First-principles data

Within r²SCAN, monoclinic ScIn2GaN4 in Cm (remark: doubtful: it includes the strain energy of another functional's geometry) is found to have an enthalpy of formation of -0.66 eV atom⁻¹.
In the lab, TiC (Fm-3m) at ambient pressure shows a volume of 10.13 Å³/atom (diffraction). Within GFN1-xTB (tight binding), rock-salt TiC in Fm-3m (at 2.5 GPa) is found to have a volume per atom of 9.7 Å^3/atom.
Within LDA, cubic NbO (niobium monoxide) in Pm-3m ((001)-plane biaxial strain: +2%, cell clamped out of plane) is found to have a density of states within about 0.2 eV of the Fermi energy of 0.401 states/eV per atom.
Ni5S8 in C2/m (+1% biaxial strain in the (001) plane) was studied in MACE-MPA-0 (machine-learned potential), where its total energy per atom referenced to zero strain equals 1.242 meV atom⁻¹ and its mean in-plane normal stress in the tension-positive convention equals 1.241 GPa.
orthorhombic In2BAs3 in Imm2 was studied in GGA-PBEsol (remark: without LO-TO splitting), where its highest-frequency Γ mode without LO–TO splitting equals 599 cm-1.
Within r²SCAN, tetragonal Ca2TiZrO6 in P4/mcc (remark: doubtful: it includes the strain energy of another functional's geometry) is found to have an enthalpy of formation of -3.46 eV atom⁻¹.
orthorhombic AlPS4 (aluminum thiophosphate) in I222 ((001)-plane biaxial strain: +2.4%, cell clamped out of plane) was studied in MACE-MPA-0+D3(BJ) (machine-learned potential) (remark: doubtful: it relaxed to a cell whose proportions differ from the given one's by over 8%; without LO-TO splitting), where its highest-frequency Γ mode without LO–TO splitting equals 560 cm-1.
Within LDA, HfTe2 in P-3m1 (+3.6% biaxial strain in the (0001) plane, other dimensions held) is found to have a density of states within about 0.2 eV of the Fermi energy of 0.251 states/eV per atom and a mean magnitude of the group velocity on the Fermi surface of 4.055 10⁵ m/s.
monoclinic Ti3NiSi4 in Pm (ε_biax = -3% in the (100) plane) was studied in MACE-MPA-0 (machine-learned potential), where its total energy per atom referenced to zero strain equals 15.96 meV atom⁻¹ and its mean in-plane normal stress in the tension-positive convention equals -6.062 GPa.
Within PET-OMat-S (machine-learned potential), orthorhombic CaYAl8 in Cmmm is found to have a Hill shear modulus of 14.77 GPa and a VRH Young's modulus of 41.08 GPa.
Within GGA-PBEsol, cubic HgV2S4 in Fd-3m is found to have a volume per atom of 19.1 Å^3/atom.
orthorhombic Ba3Ti2SnO9 in Cmmm (ε_biax = -1% in the (001) plane) was studied in GGA-PBE, where its total energy per atom referenced to zero strain equals 2.842 meV atom⁻¹ and its mean in-plane normal stress in the tension-positive convention equals -3.170 GPa.
cubic Li2InAl in Fm-3m was studied in GGA-PBEsol, where its enthalpy of formation equals -0.19 eV atom⁻¹.
NaAgB2Se4 in I422 (at 4 GPa) was studied in GGA-PBEsol, where its volumetric strain equals -6.654 %.
monoclinic Pd2Ni2GeSi3 in Pm ((001)-plane biaxial strain: +3%, cell clamped out of plane) was studied in WC, where its density of states within about 0.2 eV of the Fermi energy equals 0.310 states/eV per atom, its total energy per atom referenced to zero strain equals 25.38 meV atom⁻¹ and its mean in-plane normal stress in the tension-positive convention equals 9.174 GPa.
Within GLLB-SC, cubic aluminum phosphide ((111)-plane biaxial strain: +1.6%, cell clamped out of plane) is found to have a me* of 0.35 m0.
Within PBE+D3(BJ), Ga2PBr in R3m is found to have a bulk modulus B0 of 27 GPa.
Within r²SCAN, cubic PbHfO3 in Pm-3m is found to have a me* of 0.29 m0.
Within HSE, trigonal GeSi5 in P3m1 is found to have a calculated direct gap Eg,dir of 2.149 eV.
SiGe7 in Pmm2 (-1% biaxial strain in the (100) plane) was studied in GGA-PBE, where its a-axis lattice constant equals 4.072 Å, its b-axis lattice constant equals 8.039 Å, its c-axis length equals 5.648 Å, its calculated density equals 4.818 g cm⁻³, its average distance from each atom to its closest neighbor equals 2.450 Å and its shortest center-to-vertex distance in the Ge coordination polyhedron equals 2.421 Å.
Measurements on Pd (Fm-3m) find a bulk modulus of 180.8 GPa (fcc). Pd (palladium) was studied in GFN1-xTB (tight binding), where its bulk modulus B0 equals 150 GPa.
Within optB86b-vdW, hexagonal AlB3N4 in P-6m2 (1 GPa) is found to have a volume per atom of 10.4 Å^3/atom.
Ge13Si3 in Cm (-1.5% uniaxial strain along [010], other dimensions held) was studied in GGA-PBE, where its average distance from each atom to its closest neighbor equals 2.446 Å, its shortest center-to-vertex distance in the Si coordination polyhedron equals 2.426 Å and its d_max from Si to its first coordination shell equals 2.453 Å.
Within HSE, a 2D sheet of MoO3 (molybdenum trioxide) (in-plane strain: -1.6%, biaxial) is found to have a calculated direct gap Eg,dir of 3.812 eV.